DFT results

* Ge2BiSbS5 [Cm, No. 8], -1% uniaxial strain along [001]: r2SCAN meta-GGA theoretical VBM–CBM gap 0.42 eV
* Ga2TeSe [R3m, No. 160], at 8 GPa: revPBE+D3(BJ) (remark: doubtful: the gap is so narrow that the bands may be crossed or inverted) theoretical VBM–CBM gap 0.11 eV; vs lab value: GaTe0.5Se0.5 (alloy, monoclinic, C2/m): band gap 1.8 eV (nanostructure, photoluminescence)